Computed values

When Na on Mo's site in free-standing monolayer 2H-MoS2 is calculated with rev-vdW-DF2 (remark: not checked against measurements), the formation energy of the neutral defect, referenced to bcc Na and bcc Mo is 5.55 eV.

When an antiparallel bilayer of SnS2 on GaSe sliding from AbbA BaC to AbbA CbA stacking (sites lettered from the bottom, anions in capitals, strained to a common lattice) is calculated with r2SCAN+rVV10 (remark: not checked against measurements; the shear stress is rough), the peak interlayer shear stress (out of AbbA BaC stacking) is 307 MPa.

When a Zn atom (bonded to 4 O; 3.21 Å from the defect) at an O vacancy (charge 0; the missing O was bonded to 1 In and 2 Ga; nearest metals In at 1.5 Å, Ga at 1.7 Å, Ga at 2.8 Å, Zn at 3.2 Å and Zn at 3.3 Å) in amorphous InGaZnO_x (In/Ga/Zn molar ratio 2/1/1) is calculated with HSE06 on r2SCAN geometries (remark: such values missed their lab check; a learned potential made the glass), the ⁶⁷Zn quadrupole coupling C_Q (eQV_zz/h) is 28.9 MHz.

When an isolated pair of neutral Cl and Hf atoms (lowest electronic state found, relative to the separate atoms) is calculated with scalar-relativistic PBE0 (remark: not checked against measurements; lacks spin-orbit coupling, which matters here), the interaction potential at an internuclear distance of 1 Å is 129.6 eV, the interaction potential at an internuclear distance of 1.1 Å is 83.86 eV, the interaction potential at an internuclear distance of 1.2 Å is 54.93 eV, the interaction potential at an internuclear distance of 1.3 Å is 34.80 eV, the interaction potential at an internuclear distance of 1.4 Å is 21.36 eV and the interaction potential at an internuclear distance of 1.5 Å is 12.23 eV.

We ran r²SCAN on Al-site Cl at the commensurate Al3Sc(111)/TiN(111) heterointerface, N-terminated on the TiN side (one solute atom per 0.87 nm², matched at 1:4 surface cells, rotated by 0°, TiN strained by -3.4% and -3.4%) (remark: this method missed its lab check; an idealized interface, with no sites tried inside the TiN; the fracture surfaces are metastable; the conductor would break within itself first) and found that its Rice-Wang change in cleavage work per impurity atom (negative when embrittling), impurity left on the TiN side of the cleaved interface is -1.38 eV and its ΔW_sep (solute on the TiN fracture surface) is -0.25 J m⁻².

When the (O(N) + Si(N)) complex in beta-trisilicon tetranitride (in its lowest form at each charge) is calculated with r²SCAN (remark: not checked against measurements), the trace of the relaxation volume tensor for q = -2, EF at the VBM is 16.9 Å3, the relaxation volume for q = -2, EF at the CBM is 12.3 Å3, the rate of change of the formation energy with equibiaxial tensile strain in (001), charge -2, Fermi level at the top of the valence band is -402 meV/%, the strain sensitivity of the defect formation energy under [100] uniaxial tensile stress, signed minimum over orientations (q = -2, Fermi level at VBM) is -172 meV/% and the strain coefficient of the formation energy (tension positive) for uniaxial loading along [100] with free lateral relaxation, most positive over orientations, charge -2, Fermi level at EV is -66 meV/%.

We ran BEEF-vdW on rev-vdW-DF2 geometries on an ordered monolayer of the carboxylic acid C12H24O3 (R-COOH → RCOO* + H*, R = 11-hydroxyundecyl, H* on a surface anion) on pristine (-111) facet of monoclinic-phase HfO2 (4.58 molecules per nm², 2 per cell) (remark: this kind of calculation missed its lab check; such changes were mostly too negative) and found that its WF shift vs. uncoated substrate (flat-band vacuum-level step) is -0.40 eV.

We ran r2SCAN with a full core hole on an O atom (neighbours Ga at 1.84 Å (which has 4 O), Zn at 1.96 Å (4 O), In at 2.16 Å (6 O)) in amorphous InGaZnO_x (In/Ga/Zn molar ratio 3/1/2) (defect-free, quenched sample 1, rearranged to a lower form, 1 eV broadening, energy scale calibrated to ZnO's measured peak) (remark: not checked against measurements; a learned potential made the glass) and found that its cross section at the 1st of 3 maxima in the O K-edge NEXAFS spectrum is 0.74 Mb, its maximum cross-section σ_max of O K-edge absorption peak 2 of 3 is 1.04 Mb and its O K-edge XAS peak height (absolute cross section, 3rd of 3 peaks) is 0.39 Mb.

When the gas-phase reaction SnMe(NMe2)3 → SnHMe(NMe2)2 + MeN=CH2 is calculated with ωB97M-V//PBE0-D3(BJ) (remark: not checked against measurements), the HTS − H_reactants at 298 K, single step is 238.7 kJ mol⁻¹, the Δ‡G (one step, 298 K, 1 bar) is 242 kJ mol⁻¹, the Δ‡G (one step, 500 K, 1 bar) is 242 kJ mol⁻¹ and the Δ‡G (one step, 700 K, 1 bar) is 242 kJ mol⁻¹.

We ran transition-state theory on rev-vdW-DF2//r2SCAN+rVV10 on the reaction SiH3Cl(g) → SiH3* + Cl* (dissociative adsorption) at neighbouring atoms of two dimers in one row (bare Ge and bare Ge) on otherwise H-covered Si(001)-2×1 (2.36 nm² cell) (remark: r2SCAN+rVV10 missed its lab check on barriers) and found that its log10 k (s⁻¹) for barrier crossing from the adsorbed state, 800 °C is 11.3 and its log10 k (s⁻¹) for barrier crossing from the adsorbed state, 1000 °C is 11.3.

We ran ωB97M-V//ωB97X-D3(BJ) on the gas-phase dissociation IrHCl → IrH + Cl (remark: not checked against measurements) and found that its dissociation energy at 0 K is 3.41 eV.

When the reaction MoH(Cp)* → MoH* + (Cp)* on Mo(111) is calculated with rev-vdW-DF2 (remark: this method puts whole depositions too far uphill), the ΔrE for separately adsorbed species is 0.30 eV.

When C54 titanium disilicide (Fddd, No. 70) is calculated with rev-vdW-DF2 in VASP, the enthalpy of formation is -0.55 eV atom⁻¹. Experimentally, it has a formation enthalpy of -160 kJ/mol (mass spectrometry).

When Rh_Si-V_Si pair in orthorhombic RhSi (rhodium monosilicide) (Pnma, No. 62) is calculated with RPBE + transition-state theory with r2SCAN vibrations (remark: the same calculation in r2SCAN missed its lab check on diffusion in compounds; a lower path may exist), the lg D of the migrating defect in the [010] direction (b axis), D in cm² s⁻¹, 300 °C is -10.1.

When a Sn(Si) center in β-moly disilicide (P6222, No. 180) (with the pure elements as reservoirs) is calculated with HSE06 (remark: an unsure finite-size correction; not checked against measurements), the energy of defect formation with the Fermi level at the gap centre is 2.14 eV, the defect charge state q (EF at midgap) is 0.00 e and the defect formation energy of the 0 charge state for EF at the valence band edge is 2.14 eV.

When the [11-2]-oriented open step edge on the (111) face of cubic Cu (copper) (Fm-3m, No. 225) (unreconstructed, one layer high, from the vicinal (354) surface with terraces 10.1 Å wide) is calculated with PBEsol, the reduction in step energy per period due to relaxation is 84 meV, the excess broken bonds over the flat terrace per repeat unit of the step edge (bond length ≤ 3.03 Å) is 4, the period along the step edge is 4.37 Å and the h_step is 2.06 Å.

When the reaction dmap* → CH3N(CH3)CH2C(CH3)O* + H* on Ni/Si-terminated NiSi(111) (dmap: 1-dimethylamino-2-propoxide) is calculated with optB88-vdW//rev-vdW-DF2 (remark: not checked against measurements), the ΔrE for separately adsorbed species is -0.29 eV.

We ran ωB97X-D3(BJ) on gaseous P(NH2)2⁺ (singlet, cation of: diamidophosphorus) and found that its zero-point energy EZP is 1.501 eV, its lowest vibrational frequency in the harmonic approximation is 375 cm^-1 and its harmonic wavenumber of the highest-frequency mode is 3645 cm^-1.

When an isolated Rh adatom on two pseudomorphic Cu layers grown on Rh(111) is calculated with transition-state theory on RPBE (remark: not checked against measurements; the program warned about an electronic state; the added element's arrangement is assumed; the prefactor is assumed, and may be tenfold off), the rate per path of the adatom exchange mechanism with a surface-layer atom at 25 °C is 39000 s⁻¹, the rate per path of the adatom exchange mechanism with a surface-layer atom at 100 °C is 2.2e+06 s⁻¹, the rate per path of the adatom exchange mechanism with a surface-layer atom at 250 °C is 2.3e+08 s⁻¹ and the rate per path of the adatom exchange mechanism with a surface-layer atom at 400 °C is 3.3e+09 s⁻¹.

We ran r²SCAN on the (N(Ge) + Si(Ge)) complex in diamond-cubic germanium (Fd-3m, No. 227) (net spin 1 μB at charge 0 and 0 μB at charge -1) (remark: from an extrapolated curve; such values missed their lab check) and found that its Franck–Condon relaxation energy in charge state 0 after a vertical transition from charge state -1 is 0.23 eV and its Huang–Rhys factor for lattice relaxation after the charge-state change -1 → 0, evaluated in charge state 0 is 16.

When MoO2Cl2 on clean Ru(0001) (coverage 0.99 per nm², reacted: split into MoO2Cl (on Ru) and Cl (on Ru), 1 Mo-Cl bond opened) is calculated with vdW-DF2 (remark: the same calculation in r2SCAN+rVV10 missed its lab check; other products may be lower), the reaction energy for chemisorption from the gas, with reaction at the surface (negative = exothermic) is -2.63 eV.

When t-HfO2:Sc (P42/nmc) with 6.25% Sc on the cation sublattice and 1.56% charge-compensating V_O on the O sublattice (clamped to the polar phase's (111) plane at 0% biaxial strain, in its own lowest orientation, one quasi-random Hf30Sc2O63 cell) is calculated with r2SCAN+rVV10 (remark: not checked against measurements; the tetragonal cell is distorted, and is tetragonal only on average), the ⟨ε∞⟩ is 4.70.

When V_O near the a-HfO2/1L-WS2 interface (3.2 Å into the amorphous HfO2 from interface 1, at a site bonded to 3 Hf) is calculated with r2SCAN+rVV10 (remark: one site in one model; shallow levels aren't counted; a lower structure may be missing), the stable charge q (EF at the ML WS2 VBM) is 2 e and the equilibrium charge state (EF at the 1L-WS2 CBM) is 1 e.

When the reaction AlClF2* → AlF2* + Cl* on Al-terminated Al3Ti(110) is calculated with harmonic transition-state theory on optB88-vdW//rev-vdW-DF2 (remark: the same calculation in rev-vdW-DF2 missed its lab check on barriers), the log10 of the forward rate constant in s⁻¹ at 200 °C is 8.1, the log10 of the forward rate constant in s⁻¹ at 300 °C is 8.9, the log10 of the forward rate constant in s⁻¹ at 400 °C is 9.5, the 300 °C reverse rate constant per site at unit coverages, log10(k/s⁻¹) is 12.2 and the log₁₀ of the surface reaction probability per collision from the gas phase at 300 °C is 0.0.